Computed values

GGA-PBEsol run on BaPdSn3 (space group No. 107) finished: density of states within about 0.2 eV of the Fermi level = 0.341 states/eV per atom, Drude plasma energy (mean over directions) = 4.554 eV, Drude plasma energy (in the basal plane) = 4.880 eV, Drude plasma energy (along c) = 3.821 eV, resistivity times mean free path, ρλ (mean over directions) = 19.04 10⁻¹⁶ Ω m², resistivity times mean free path, ρλ (in the basal plane) = 17.18 10⁻¹⁶ Ω m²
TM run on TaGe2 (space group P6222), at 15 GPa finished: density of states within about 0.2 eV of the Fermi level = 0.364 states/eV per atom
SCAN run on LiTiNO (space group P-6m2) finished: volume = 10.0 Å³ per atom
r²SCAN run on AgTeTl (space group No. 129) finished: density = 8.189 g/cm³, mean distance to the nearest neighbour = 3.101 Å, lattice constant a = 4.700 Å, lattice constant c = 8.076 Å, shortest distance from Ag to another atom = 2.920 Å
PET-OMAD-S (machine-learned potential) run on Hg2MgS3 (space group No. 36) finished: volume = 24.3 Å³ per atom
HSE run on Ge6SSe4Te (space group P3m1) finished: formation energy = -0.14 eV per atom
CHGNet 0.3.0+D3(BJ) (machine-learned potential) run on 3R-tungsten disulphide (space group No. 160) finished: volume = 17.7 Å³ per atom; vs experiment: volume 17.74 Å³/atom (diffraction)
r²SCAN run on NiRhTaZn (space group No. 119), lattice fixed to that of TaIrRhZn finished: magnetic moment = 0.01 μB per atom
r²SCAN run on Ga2BN2P (space group Imm2) finished: lowest optical phonon at the zone centre (negative if imaginary) = 183.5 cm⁻¹, mean lattice thermal conductivity at 300 K = 81.31 W/(m K), mean lattice thermal conductivity at 300 K with a single isotope of each element = 86.92 W/(m K)
GGA-PBEsol run on AuCaGeZn2 (space group No. 107) finished: elastic constant C33 = 136.6 GPa, elastic constant C44 = 29.52 GPa, Drude plasma energy (mean over directions) = 5.742 eV, Drude plasma energy (in the basal plane) = 4.986 eV, Drude plasma energy (along c) = 7.014 eV, resistivity times mean free path, ρλ (mean over directions) = 13.43 10⁻¹⁶ Ω m²
GGA-PBEsol run on Al3As2InP2 (space group No. 115), uniaxial strain ε = -1% along [110] (remark: without LO-TO splitting) finished: highest zone-center phonon = 420 cm⁻¹
PBEsol+DMFT run on Ta4NiCo (space group I422), +1.5% uniaxial strain along [001] finished: calculated band gap = 0.00 eV